Computed values

At the HSE12 level, BaNi$_{2}$P$_{2}$ (space group I4/mmm) ((001)-plane biaxial strain: +3.6%) shows a density of states within about 0.2 eV of the Fermi level of 0.440 states/eV per atom, an energy relative to the unstrained cell of 24.72 meV/atom and a mean in-plane stress, positive in tension of 4.737 GPa.
At the PBEsol level, CsHO (space group Cmc2$_{1}$) (with the lattice vectors of FrHO) (remark: doubtful: two programs disagree under PBEsol) shows a static dielectric constant of 14.
According to r2SCAN, NOTa (space group I4$_{1}$md) ((001)-plane biaxial strain: +0.75%) has a lattice constant a of 3.937 Å, a lattice constant c of 10.17 Å, a density of 8.888 g/cm³, a mean distance to the nearest neighbour of 1.950 Å, a shortest distance from N to its first shell of neighbours of 1.935 Å and a longest distance from N to its first shell of neighbours of 2.060 Å.
According to PBEsol, zinc-blende MgSe (space group F-43m) (+0.8% biaxial strain in the (001) plane) has a volume of 26 Å³ per atom.
According to r2SCAN, GaAl2BAs4 (space group P3m1) (remark: without LO-TO splitting) has a highest zone-center phonon of 623 cm⁻¹.
According to PET-MAD-S 1.6 (machine-learned potential), HfTi2C3 (space group P-3m1) has an elastic constant C44 of 156.2 GPa and a Poisson's ratio (Hill average) of 0.260.
According to SG4, MgPd2Ag (space group C2/m) has a volume of 15 Å³ per atom.
At the PBEsol level, AgBiSSe (space group P3m1) shows a volume of 25 Å³ per atom.
According to B3LYP+SOC, high-temperature hexagonal Al$_{2}$BaO$_{4}$ (-0.75% uniaxial strain parallel to [1-100]) has a volume of 15 Å³ per atom. As measured, unstrained Al2BaO4 (P6322) has a volume of 14.88 Å³/atom (diffraction).
At the PET-OMat-S (machine-learned potential) level, HfS$_{4}$Sr$_{2}$ (space group Pbam) shows a volume of 25 Å³ per atom.
At the PET-MAD-S 1.6+D3(BJ) (machine-learned potential) level, cinnabar (HgS) ((11-20)-plane biaxial strain: -1.6%) shows a volume of 24 Å³ per atom. In experiments on unstrained HgS (P3221), the volume is 23.55 Å³/atom (diffraction).
At the PET-OMat-S (machine-learned potential) level, NiPdSn$_{4}$ (space group R-3m) shows a lowest optical phonon at the zone centre (negative if imaginary) of 41.95 cm⁻¹.
According to PET-OMAD-S (machine-learned potential), ordered Sn$_{0.25}$Si$_{0.25}$Ge$_{0.5}$ (space group R3m) (under 2 GPa pressure) has a volume of 24 Å³ per atom.
According to DSH, AsGa$_{4}$In$_{3}$P$_{6}$ (space group R3m) has a computed band gap of 1.6 eV.
According to optB88-vdW, Ba$_{2}$Zn$_{3}$ (space group C2/m) has a density of states within about 0.4 eV of the Fermi level of 0.763 states/eV per atom.
At the rVV10 level, CuYTe2 (space group R3m) (remark: doubtful: the gap is so narrow that the bands may be inverted) shows a hole mass (harmonic mean over directions) of 0.322 m_e.
At the LDA level, AgHg$_{2}$Te$_{4}$Tl (space group I-42m) shows a formation energy of -0.1 eV per atom.
At the RPA@r²SCAN level, Ag$_{2}$AuPt (space group P-6m2) shows a formation energy of 0.0 eV per atom.
According to HSE06, Al$_{2}$MgZn$_{4}$ (space group C2/m) (remark: doubtful: it includes the strain energy of another functional's geometry) has a formation energy of 0.0 eV per atom.
At the PET-OMat-S (machine-learned potential) level, Al$_{4}$BiPSb$_{2}$ (space group P-4m2) shows a bulk modulus of 51 GPa.
According to rVV10, Se$_{3}$Zr (space group P2$_{1}$/m) (+3% biaxial strain in (001), no Poisson relaxation) (remark: without LO-TO splitting) has a highest zone-center phonon of 276 cm⁻¹. In experiments on unstrained Se3Zr (P21/m), the highest zone-centre phonon is 302 cm⁻¹ (298 K, Ag mode, Raman).
According to OFR2, Hf2NbIn (space group P4/mmm) has a volume of 20 Å³ per atom.
At the optPBE-vdW level, Bi$_{2}$I$_{2}$STe (space group P3m1) shows an elastic constant C13 of 8.64 GPa, an elastic constant C33 of 19.98 GPa, an elastic constant C44 of 5.78 GPa and a Poisson's ratio (Hill average) of 0.282.
According to LDA, Re2MoS5Te (space group P3m1) has a density of states within about 0.2 eV of the Fermi level of 0.633 states/eV per atom and a largest spin moment on one atom of 0.001 μB.
At the r2SCAN level, FeSn4 (space group I4/mmm) shows a density of states within about 0.4 eV of the Fermi level of 0.526 states/eV per atom, a shear modulus (Hill average) of 50.46 GPa, a Young's modulus (Hill average) of 124.4 GPa, a highest zone-centre vibration of the computed cell of 226.2 cm⁻¹, a Poisson's ratio (Hill average) of 0.233 and a longitudinal speed of sound in a polycrystal of 4.333 km/s.
According to BEEF-vdW, monoclinic ReMo₂S₅Te (space group Cm) has a volume of 20 Å³ per atom.
According to r2SCAN, ordered Ge$_{0.25}$Sn$_{0.75}$O$_{2}$ (space group Pmmm) has a volume of 11 Å³ per atom.
At the PBEsol level, Ag$_{2}$InLu (space group Fm-3m) shows a phonon-limited resistivity at 300 K of 18 μΩ cm.
According to HSE06, AsBiOSr$_{4}$ (space group I4mm) has a formation energy of -1.7 eV per atom.
At the MS2 level, AgLaO$_{2}$ (space group P6$_{3}$/mmc) (remark: doubtful: it includes the strain energy of another functional's geometry) shows a formation energy of -2.2 eV per atom.
At the r²SCAN+SOC level, Fr$_{2}$H$_{4}$Mg (space group I4/mmm) shows a formation energy of -0.3 eV per atom.
According to HSE06, Cu$_{4}$MnSe$_{4}$ (space group I-42m) (under 4 GPa pressure) has a computed band gap of 0.0 eV.